Crystal & Symmetry & System & Functional & Result & observed \\
\hline
NiPdS$_{3}$ & No. 11 & (001) surface plane, nonmagnetic calculation & r2SCAN+rVV10 & ionization energy 5.21 eV & - \\
CaIrH$_{3}$ & No. 63 & - & HSE06 & calculated band-gap energy 0.00 eV & - \\
LiMg$_{2}$Bi$_{2}$ & No. 12 & - & r2SCAN+rVV10 & ρ 5.83 g cm⁻³; E$_{compound}$ − E$_{competing}$ phases 95 meV/atom; cohesion energy 2.39 eV/atom; DOS at E$_{F}$ 0.12 per eV per atom & - \\
BaWS$_{4}$ & No. 88 & gap: G0W0, wavelength: 589, thickness: 500 & r2SCAN with independent particles and G0W0's gap & spread in the absorption edge across light polarizations 0.27 eV; linear absorption coefficient at a wavelength of 589 nm 0.00 per μm; maximum theoretical power conversion efficiency (PCE) of a solar absorber layer 500 nm thick 5.5 %; high-frequency dielectric constant ε$_{∞}$ in the independent-particle approximation 5.59; Abbe no. 8.1 & - \\
Mn$_{2}$FeGa & No. 44 & - & r2SCAN+DMFT at 600 K with a fixed double counting & visible light transmittance of a 10 nm metal film (DMFT) 22 %; energy gap of the paramagnetic phase in the DMFT optical-response calculation 0.0 eV; conductivity spectral weight from 0 to 0.5 eV in DMFT, normalised to its band-theory value 60 %; DMFT absorption coefficient at 5000 nm 24.4 per μm; DMFT-calculated reflectivity R at λ = 5000 nm 81 %; α$_{sol}$ (flat surface, DMFT) 39 % & - \\
PbSn2GeTe4 & Pm & - & strained cells' levels (r2SCAN, without spin-orbit coupling) & valence-band deformation potential 3.2 eV & - \\
NaCuMgSiS$_{4}$ & No. 7 & (10$\bar{1}$) surface plane & r²SCAN & surface energy γ 0.43 J m⁻² & - \\
TlPb6MnFeSi6O21 & R-3 & - & HSE06 & calculated band-gap energy 2.93 eV & - \\
CaSiN$_{2}$ & No. 33 & - & r²SCAN & shear modulus of elasticity 71 GPa; elastic modulus 183 GPa & - \\
Ba$_{2}$Ge$_{4}$Te$_{3}$Se$_{7}$ & No. 9 & - & G₀W₀@r2SCAN (with r2SCAN's spin-orbit coupling added) & calculated G0W0+SOC direct band gap 1.87 eV; calculated ΔE$_{g}$ (direct minus fundamental, SOC-corrected G0W0) 0.00 eV & - \\
SmNiH4 & Cmcm & (010) surface, no spin & r²SCAN & surface energy γ 0.76 J m⁻² & - \\
SiTe$_{4}$ & No. 81 & - & HSE06 & calculated smallest valence-to-conduction band separation at the same k-point 0.41 eV & - \\
Na$_{2}$MgGeTe$_{4}$ & No. 82 & - & r2SCAN+rVV10 & V/N 33.8 Å^3/atom & - \\
TiSn$_{2}$O$_{4}$ & No. 135 & - & HSE06 & calculated smallest valence-to-conduction band separation at the same k-point 1.99 eV; calculated electronic band gap E$_{g}$ with SOC included 1.95 eV & optical gap = 1.5 eV (roughly, the onset of the photovoltage, at an unstated temperature, by surface photovoltage spectroscopy, on a powder), band gap = 1.5 eV (powder, surface photovoltage spectroscopy) \\
ZnSiSb2 & I-42d & temperature: 300, bands: hse06, carriers: electrons, doping: 19 & strained cells' stresses (r2SCAN) & P-wave modulus (AMSET input) 104 GPa & - \\
FeAsSe & No. 14 & - & HSE06 & calculated smallest valence-to-conduction band separation at the same k-point 1.30 eV & band gap = 0.6 eV (Arrhenius slope of resistivity) \\